[GW (G0W0@r2SCAN)] KGaPH [P3m1, no. 156]: calculated maximum gap around the Fermi energy = 3.113 eV, calculated ε(lowest unoccupied) − ε(highest occupied) = 3.113 eV
[r2SCAN+rVV10] hexagonal perovskite Ba₅Nb₄O₁₅, silver replacing niobium (6-fold site), sublattice concentration 1/4: calculated maximum gap around the Fermi energy = 2.729 eV, calculated ε(lowest unoccupied) − ε(highest occupied) = 0.830 eV; vs experimental value: undoped Ba5Nb4O15 (layered perovskite, P-3m1): band gap 3.85 eV
[B3LYP] ordered PbSnS₀.₅Se₁.₅ [R3̄m, no. 166], neutral sulfur antisite on the selenium site (next to 3 Pb and 3 Sn), calculated in a cell of 32 atoms (remark: doubtful: the cells may differ in a second way, such as a distortion that only some of them made, so their differences needn't come from the stated change): calculated maximum gap around the Fermi energy = 0.772 eV, calculated ε(lowest unoccupied) − ε(highest occupied) = 0.772 eV
[HSE06] Ga₄Al₃N₇ [Cm, no. 8], boron replacing gallium (site 4 of 4), sublattice concentration 1/8: calculated maximum gap around the Fermi energy = 4.171 eV, calculated ε(lowest unoccupied) − ε(highest occupied) = 4.171 eV
[B3LYP] Lu₂MnSe₄ [I4₁/amd, no. 141], hafnium replacing lutetium, sublattice concentration 1/8 (remark: doubtful: the moment doesn't fit the electron count, so bands are partly filled on this k-mesh): calculated maximum gap around the Fermi energy = 1.453 eV, calculated ε(lowest unoccupied) − ε(highest occupied) = 0.000 eV, net spin magnetisation per cell = 19.5 μ_B, maximum site-projected spin moment = 4.396 μ_B
[HSE06] TiSiC2 [P-4m2], neutral Ti-on-Si antisite, 32-atom cell: calculated maximum gap around the Fermi energy = 1.308 eV, calculated ε(lowest unoccupied) − ε(highest occupied) = 1.308 eV
[HSE06+D3(BJ)] CuZrI₆ [C2, no. 5], neutral zirconium vacancy, calculated in a cell of 32 atoms (remark: doubtful): calculated maximum gap around the Fermi energy = 0.657 eV
[HSE06] alpha-quartz silicon dioxide [P3₂21, no. 154], lead replacing silicon, sublattice concentration 1/9: calculated maximum gap around the Fermi energy = 4.455 eV, calculated ε(lowest unoccupied) − ε(highest occupied) = 4.455 eV; vs experimental value: undoped SiO2 (quartz, P3121): band gap 9.0 eV (approximate)
[WC] Ga₂AlN₃ [Cc, no. 9], phosphorus replacing nitrogen (site 2 of 3), sublattice concentration 1/24: calculated maximum gap around the Fermi energy = 2.200 eV, calculated ε(lowest unoccupied) − ε(highest occupied) = 2.200 eV; vs experimental value: Ga2AlN3 (alloy, P63mc): band gap 4.09 eV (film, photoluminescence peak)
[r2SCAN] ivsite (Na₃HS₂O₈): calculated maximum gap around the Fermi energy = 6.019 eV, calculated ε(lowest unoccupied) − ε(highest occupied) = 6.019 eV
[HSE12s] BaCu₂SnSe₄ (BCTSe) [Ama2, no. 40]: calculated maximum gap around the Fermi energy = 1.873 eV, calculated ε(lowest unoccupied) − ε(highest occupied) = 1.873 eV; vs experimental value: band gap 1.72 eV (orthorhombic)
[r2SCAN+rVV10] BaOsCoO₆ [P312, no. 149], neutral oxygen vacancy, calculated in a cell of 27 atoms (remark: doubtful): calculated maximum gap around the Fermi energy = 0.419 eV, calculated ε(lowest unoccupied) − ε(highest occupied) = 0.419 eV
[HSE06] stannite-type Cu₂CdSiTe₄: calculated maximum gap around the Fermi energy = 1.234 eV, calculated ε(lowest unoccupied) − ε(highest occupied) = 1.234 eV
[DD-r2SCANH] Sr₂GeO₄ (strontium orthogermanate) [P2₁/c, no. 14], phosphorus replacing oxygen (site 1 of 4), sublattice concentration 1/16: calculated maximum gap around the Fermi energy = 3.344 eV, calculated ε(lowest unoccupied) − ε(highest occupied) = 3.344 eV, net spin magnetisation per cell = 1 μ_B, maximum site-projected spin moment = 0.420 μ_B
[PBE0] high-pressure clinoenstatite (MgSiO3) [C2/c], Ga substituting for Mg (site 1 of 2), 1 in 12: calculated maximum gap around the Fermi energy = 4.313 eV, calculated ε(lowest unoccupied) − ε(highest occupied) = 2.117 eV, net spin magnetisation per cell = 1 μ_B, maximum site-projected spin moment = 0.273 μ_B; vs experimental value: undoped MgSiO3 (enstatite, Pbca): band gap 8.8 eV (300 K, normal-incidence specular reflectance)
[vdW-DF3-opt1] Cu2HfSSe2 [P-1], neutral S vacancy, 24-atom cell: calculated maximum gap around the Fermi energy = 0.445 eV, calculated ε(lowest unoccupied) − ε(highest occupied) = 0.445 eV